1. monoclinic Mg<sub>15</sub>TaSi<sub>16</sub>O<sub>48</sub> (Cm, no. 8): r²SCAN V/N 8.3 Å^3/atom
2. Li4Cr2Ti3V3O16 (Cm): r2SCAN+U V/N 10.0 Å^3/atom
3. orthorhombic ordered Cd<sub>0.75</sub>Zn<sub>0.25</sub>O (Pmn2<sub>1</sub>, no. 31): r2SCAN+rVV10 magnetic moment 0.00 Bohr magnetons per atom
4. hexagonal Ta<sub>2</sub>GaN (P6<sub>3</sub>/mmc, no. 194): GGA-PBEsol incompressibility 234 GPa
5. orthorhombic MgAlBO<sub>4</sub> (Pnma, no. 62): HSE minimum direct CB1–CB2 splitting near the CBM (HSE06, up to 5 eV) 1.52 eV
6. full-Heusler Co<sub>2</sub>MnAl(1 1 0): r²SCAN ΔE_C* (r2SCAN) 1.343 eV, r²SCAN adsorption energy of CH<sub>3</sub> -0.06 eV, difference in adsorption energy (C minus CH<sub>3</sub>) at the r2SCAN level 1.41 eV
7. orthorhombic GeSe: HSE calculated lowest direct bandgap 1.36 eV, calculated band gap with SOC 1.33 eV [observed: smallest direct gap 1.15 eV (single crystal, room-temperature absorption), band gap 1.0 eV (single crystal, optical absorption)]
8. defect chalcopyrite ZnGa<sub>2</sub>Te<sub>4</sub> (I-4, no. 82), neutral Te vacancy: r²SCAN M<sub>tot</sub>(with vacancy) − M<sub>tot</sub>(pristine) 0.00 μB